Compound & Symmetry & Case & Functional & Remark & Result & expt. \\
\hline
ZrTiN2O & C2/m & - & DFT-LDA & doubtful: it includes the strain energy of another functional's geometry & energy of mixing from Ti2N2O and Zr2N2O in the C2/m structure -51.39 meV/atom & - \\
Al3InNP3 & Cm & - & r2SCAN meta-GGA & - & volume 18.9 Å³ per atom & - \\
tetragonal Ru$_2$GeSn & P4/mmm, no. 123 & - & PET-OMat-S (machine-learned potential) & - & volume 15.5 Å³ per atom & - \\
triclinic Mo$_4$Ta & P-1, no. 2 & - & HSE06 hybrid DFT & - & volume 15.9 Å³ per atom & - \\
tetragonal AlMg$_2$CuS$_4$ & I-42m, no. 121 & - & r²SCAN+D3(BJ)-ATM & - & mean electronic relative permittivity 4.753; long-wavelength refractive index (mean over directions) 2.180; birefringence (extraordinary less ordinary index) -0.069 & - \\
YIn2AlN4 & I-4 & - & DFT-LDA & doubtful & hole mass (harmonic mean over directions) 2.142 m_e & - \\
tetragonal Ir$_2$Nb$_5$Ta & I4/mmm, no. 139 & - & DFT (PBEsol) & - & lowest optical phonon at the zone centre (negative if imaginary) 51.51 cm⁻¹ & - \\
InAl3As4 & R3m & - & r2SCAN meta-GGA & - & lattice constant a 4.088 Å; lattice constant c 40.13 Å; density 4.250 g/cm³; mean distance to the nearest neighbour 2.473 Å & - \\
orthorhombic AgMg$_2$Eu & Cmcm, no. 63 & - & PBEsol+SOC & - & net magnetic moment 1.75 μB per atom & - \\
orthorhombic Cr$_2$MnMo$_3$V$_6$ & Cmmm, no. 65 & - & PET-OMat-S (machine-learned potential) & - & lowest optical phonon at the zone centre (negative if imaginary) 144.6 cm⁻¹ & - \\
AuCu2AsTe4 & I-42m & - & r²SCAN+SOC & - & formation energy -0.03 eV per atom & - \\
trigonal Bi$_2$CeLi$_3$ & P-3m1, no. 164 & -1.5% biaxial strain in the (10-10) plane & DFT (PBEsol) & - & lattice constant c 7.259 Å; density 7.118 g/cm³; mean distance to the nearest neighbour 2.861 Å; shortest distance from Ce to its first shell of neighbours 3.233 Å; longest distance from Ce to its first shell of neighbours 3.731 Å; strain normal to the (10-10) plane 0.803 % & unstrained Bi2CeLi3 (P-3m1): a = 4.679, c = 7.478 Å (200 K, diffraction) \\